DFT results

C36 NbCo2 [P63/mmc] by GGA-PBEsol => formation energy per atom -0.20 eV atom⁻¹ [observed: NbCo2 (Fd-3m): formation enthalpy -13.7 kcal/mol (298 K)]
ordered Rb0.6Na0.4Br [I4/mmm, #139] by PBE0 => theoretical electronic band gap 5.67 eV
SiC [R-3m], +0.8% uniaxial strain along [11-20] by AM05 (remark: without LO-TO splitting) => highest Γ-point phonon frequency 935 1/cm [observed: unstrained SiC (3C (zinc blende), F-43m): highest zone-centre phonon 797.5 cm⁻¹ (292 K, FTIR reflectance)]
O8 Sn3 W1 [Pmmm, #47], (100) biaxial strain, ε∥ = +1%, ε⊥ = 0 by GGA-PBEsol => average nearest-neighbour interatomic distance 2.043 Å, shortest center-to-vertex distance in the W coordination polyhedron 1.940 Å, first-shell W bond distance (max.) 2.066 Å
Cu1 Mn1 Ni5 Pt1 [Pmmm, #47] by r²SCAN (remark: doubtful: it includes the strain energy of another functional's geometry) => formation energy per atom -0.10 eV atom⁻¹
B2 AuZn, strained +3% in shear between [001] and [110] by PBE+D4 (remark: doubtful: the differences between the cells may be largely numerical noise or rounding; without LO-TO splitting) => highest Γ-point phonon frequency 178 1/cm
Be3 Bi1 N1 [Pmmm, #47] by LAK => mean density of states in a window of roughly ±0.2 eV centred on EF 0.260 states/eV per atom
Ga1 N3 Sc1 Y1 [P3m1, #156] by GGA-PBE => elastic stiffness constant C33 357.8 GPa, elastic stiffness constant C44 68.07 GPa, harmonic average of the effective mass of holes over crystal directions 0.636 m_0
VPtNi2Si4 [Pm] by GGA-PBEsol => density ρ 7.281 g cm⁻³, average nearest-neighbour interatomic distance 2.311 Å, cell parameter a 5.082 Å, unit-cell parameter b 3.523 Å, c 6.195 Å, cell angle beta (conventional cell) 101.9 deg
zincblende Si0.5Ge0.5, biaxial ε∥ = +1.2%, (110) plane by HSEsol => theoretical direct gap Eg,dir 2.224 eV
B2 Mn2 Ti1 V1 [Fmm2, #42], strained +1.5% in shear between [010] and [100] by SevenNet-l3i5 (machine-learned potential) => strain energy per atom 1.266 meV atom⁻¹, shearing stress 2.656 GPa
titanium orthosilicate [F-43m, #216] by GGA-PBE (remark: doubtful) => harmonic average of the effective mass of holes over crystal directions 1.675 m_0
C2 N3 Ti5 [I4/mmm, #139], uniaxial strain ε = -3% along [001] by GGA-PBE => cell parameter a 3.044 Å, c 20.78 Å, density ρ 5.267 g cm⁻³, average nearest-neighbour interatomic distance 2.071 Å, shortest center-to-vertex distance in the C coordination polyhedron 2.063 Å, first-shell C bond distance (max.) 2.152 Å
Ni4 Sn1 Zr1 [F-43m, #216] by GGA-PBEsol => theoretical electronic band gap 0.00 eV
Cl1 Sc1 Te1, sheet by HSE => theoretical direct gap Eg,dir 3.074 eV
ordered Ga0.8Al0.2N [R3m, #160] by GGA-PBE => atomic volume 11.5 Å3/atom